We ran DFT (PBEsol) on a rock-salt scandium(III) nitride(110) slab [Fm3̄m, No. 225] (film thickness 11.1 Å) and found that its surface energy σ is 2.96 J m-2.

We ran DFT-LDA on a neutral vacancy on the O sublattice (site 2 of 3) in rhombohedral Al₂O₃ (aluminum(III) oxide) [R3m, No. 160] (O-rich case, periodic cell with 35 atoms) (remark: doubtful: it includes the strain energy of another functional's geometry) and found that its formation energy is 7.18 eV.

When Ga3As2Sb [I-4m2] is calculated with PBE+D3(BJ) (remark: doubtful: it includes the strain energy of another functional's geometry), the ΔHf is -0.21 eV per atom.

When the (001) facet of clinocervantite (antimony dioxide) (film thickness 11.7 Å) is calculated with r2SCAN meta-GGA, the ⟨dNN⟩ is 1.998 Å, the slab thickness d between the centres of the outermost atoms is 10.90 Å and the shortest nearest-neighbor distance is 1.945 Å.

When a free-standing 2D crystal of monoclinic ordered PtS₀.₅Se₁.₅ [P2/m, No. 10] (1-layer slab) is calculated with PBE+D3(BJ), the ΔHf is -0.31 eV per atom.

Measurements on OsP2 (Pnnm) find a volume of 14.64 Å³/atom (diffraction). When marcasite-type osmium diphosphide is calculated with PET-OMAD-S (machine-learned potential), the volume is 14.6 Å³/atom.

When SnSSe (alloy, P-3m1) is measured, the band gap is 1.59 eV (nanostructure, diffuse reflectance). We ran r2SCAN meta-GGA on a free-standing 2D crystal of Janus SnSSe (N = 5 layers) and found that its computed band gap Eg is 0.55 eV.

When monoclinic Ag₂ZnSnO₄ [C2/m, No. 12] is calculated with MACE-MPA-0 (machine-learned potential), the volume is 14.2 Å³/atom.